With r²SCAN, we obtain for PdInSn in F-43m a bulk modulus B of 90 GPa.
Calculations on rhombohedral FeAl₃O₆ in R3 with HSE06 yield an average volume per atom of 9 Å^3/atom.
Calculations on Ce3In in Pm-3m with PBE yield a shear modulus G of 28.9 GPa and a Young's modulus of 71 GPa.
Calculations on cubic Cs₃Mn₂O₅ in I2₁3 with r²SCAN+U yield a formation enthalpy of -1.6 eV/atom.
Calculations on tetragonal SrCaF₄ in P4/mmm with r²SCAN yield a crystal density of 3.81 g/cc, an E_compound − E_competing phases of 16 meV/atom and a cohesive energy (E_coh) of 5.46 eV/atom.
Calculations on hexagonal MnCoBe₄ in P6₃mc with r²SCAN yield a crystal density of 4.74 g/cc, an E_compound − E_competing phases of -75 meV/atom, a cohesive energy (E_coh) of 4.16 eV/atom and a DOS(EF) of 0.22 per eV per atom.
Calculations on monoclinic Ba₂SeIBr in P2₁/m with PBE yield a crystal density of 3.97 g/cc, an E_compound − E_competing phases of 53 meV/atom and a cohesive energy (E_coh) of 3.83 eV/atom.
With r²SCAN, we obtain for monoclinic CoAuTe₄ in P2/m (remark: the magnetic order is undecided) a net magnetization of 0.0 μ_B/atom.
With r²SCAN+D4, we obtain for HgAs2 in P-3m1 a formation enthalpy of 0.0 eV/atom.
With r²SCAN+rVV10, we obtain for MoBrF2 in C2/m a maximum on-site magnetic moment of 1.31 Bohr magnetons, a net magnetization of 0.00 T and an energetic preference for ferromagnetism over the lowest-lying alternative ordering of -208 meV per magnetic atom.
Calculations on hexagonal GdPt₂Sn in P6₃/mmc with r²SCAN yield a shear modulus G of 51.3 GPa and a Young's modulus of 137 GPa.
With r²SCAN, we obtain for orthorhombic Ba₇NiIn₂ in Imm2 an average volume per atom of 49 Å^3/atom.
With PBE, we obtain for CsV2F6 in Fd-3m a maximum on-site magnetic moment of 1.90 Bohr magnetons, a net magnetization of 0.39 T, a magnitude of the spin polarisation P at the Fermi energy of 100 % and an energetic preference for ferromagnetism over the lowest-lying alternative ordering of 30 meV per magnetic atom.
With r²SCAN, we obtain for monoclinic RbXeF₇ in Cm a formation enthalpy of -1.3 eV/atom.
With PBE, we obtain for rhombohedral U₂BN in R3̄m a net magnetization of 0.0 μ_B/atom.
With r²SCAN, we obtain for cubic Laves phase YCo₂ in Fd3̄m a net magnetization of 0.7 μ_B/atom. Experimentally, YCo2 (amorphous) has a saturation moment per atom of 1.07 μB (per Co atom, extrapolated to 0 K).
With r²SCAN+U, we obtain for tetragonal MnVO₃ in I4₁/amd a formation enthalpy of -2.3 eV/atom.
Calculations on tetragonal LiFeO₂ in P4̄2₁m with r²SCAN+U yield a net magnetization of 0.0 μ_B/atom.
Calculations on tetragonal Sr₂CeO₄ in I4/mmm with PBE yield a net magnetization of 0.0 μ_B/atom.
Calculations on zinc-blende ZnSe with evGW0 yield a calculated bandgap of 2.7 eV. As measured, it has a band gap of 2.82 eV.
Calculations on orthorhombic Li₂MnTeSe in I2₁2₁2₁ with r²SCAN yield an energetic preference for ferromagnetism over the lowest-lying alternative ordering of -81 meV per magnetic atom.
Calculations on Mn2Sb2O7 in P3121 with r²SCAN+U (remark: the magnetic order is undecided) yield a net magnetization of 0.0 μ_B/atom.
Calculations on rhombohedral La₂SeCl₂F₂ in R3̄m with HSE06 yield a calculated Eg^dir of 3.67 eV.
Calculations on monoclinic ZrTiN₂Cl₂ in P2₁/m with r²SCAN+rVV10 yield an average volume per atom of 18 Å^3/atom.
Calculations on LiOH in P1 with r²SCAN+rVV10 yield an average volume per atom of 8 Å^3/atom. As measured, LiOH (P4/nmm) has a volume of 9.08 Å³/atom (diffraction).
Calculations on triclinic Ca₃Fe₂O₅ in P1 with r²SCAN+U yield a net magnetization of 0.4 μ_B/atom.
Calculations on TaOs2B in Pnma with PBE yield an average volume per atom of 13 Å^3/atom.
With r²SCAN, we obtain for cubic Zr₂RuCu in Fm3̄m an average volume per atom of 17 Å^3/atom.
Calculations on 1T-TaTe₂ in P3̄m1 with r²SCAN+rVV10 yield a formation enthalpy of -0.4 eV/atom.
Calculations on hexagonal La₃In in P6₃/mmc with r²SCAN (remark: the magnetic order is undecided) yield a maximum on-site magnetic moment of 0.13 Bohr magnetons, a net magnetization of 0.06 T, a magnitude of the spin polarisation P at the Fermi energy of 13 % and an energetic preference for ferromagnetism over the lowest-lying alternative ordering of 2 meV per magnetic atom.
Calculations on orthorhombic Li₂Au₂Si in Fdd2 with r²SCAN yield a crystal density of 7.68 g/cc, a cohesive energy (E_coh) of 3.30 eV/atom and a DOS(EF) of 0.17 per eV per atom.
Calculations on Er3Au in P42/n with r²SCAN (remark: 4f moments left out; the magnetic order is undecided) yield a maximum on-site magnetic moment of 0.05 Bohr magnetons, a net magnetization of 0.04 T, a magnitude of the spin polarisation P at the Fermi energy of 10 % and an energetic preference for ferromagnetism over the lowest-lying alternative ordering of 3 meV per magnetic atom.